## cubic ordered CsCd0.5Hg0.5H3 in Fm-3m
DFT-PBE results
volume: 16.3 Å³ per atom

## cubic CdS in F-43m
DFT-r2SCAN results
volume: 25.3 Å³ per atom
expt.: volume = 24.81 Å³/atom (diffraction)

## trigonal ordered Hg0.5Zn0.5Se in P3m1, under uniaxial strain of -1% in the [0001] direction
SevenNet-l3i5 (machine-learned potential) results
volume: 27.0 Å³ per atom

## trigonal HfZr2CN2 in P3m1
DFT-PBE results
volume: 12.4 Å³ per atom

## bcc Mo, at a pressure of 10 GPa
DFT-PBEsol results
volume: 14.8 Å³ per atom
expt.: Mo (Im-3m) at ambient pressure: volume = 15.57 Å³/atom (diffraction)

## thortveitite-type Sc2Si2O7
PET-MAD-S 1.6 (machine-learned potential) results
volume: 11.5 Å³ per atom
expt.: volume = 11.47 Å³/atom (diffraction)

## BaSrPb2O6 in Fm-3m
WC results
volume: 15.9 Å³ per atom

## MnFe2Co2Ni7 in Pmmm, -3% biaxial strain in the (001) plane
MEAM (force field) results
volume: 10.9 Å³ per atom

## rhombohedral ordered Sc0.5In0.5N in R-3m
PET-MAD-S 1.6+D3(BJ) (machine-learned potential) results
volume: 11.8 Å³ per atom

## tetragonal LuNbO4 in P-4m2, at a pressure of 10 GPa
DFT-PBE results
volume: 10.9 Å³ per atom

## ZrTi3O8 in Cmmm, -1.6% biaxial strain in the (010) plane
DFT-PBE results
volume: 11.0 Å³ per atom

## monoclinic CoNiAl2 in P2_1, at a pressure of 3 GPa
MEAM (force field) results
volume: 12.2 Å³ per atom

## orthorhombic TiVGe2Si2 in F222
DFT (LDA) results
volume: 13.7 Å³ per atom

## rhombohedral ordered Cd0.5Hg0.5S0.5Se0.5 in R3m
revPBE results
volume: 28.4 Å³ per atom

## LiNiZn2 in Fm-3m
MACE-MPA-0 (machine-learned potential) results
volume: 12.8 Å³ per atom

## Ni4SiGe3 in Pm, +1% uniaxial strain along [010]
DFT-r2SCAN results
volume: 13.0 Å³ per atom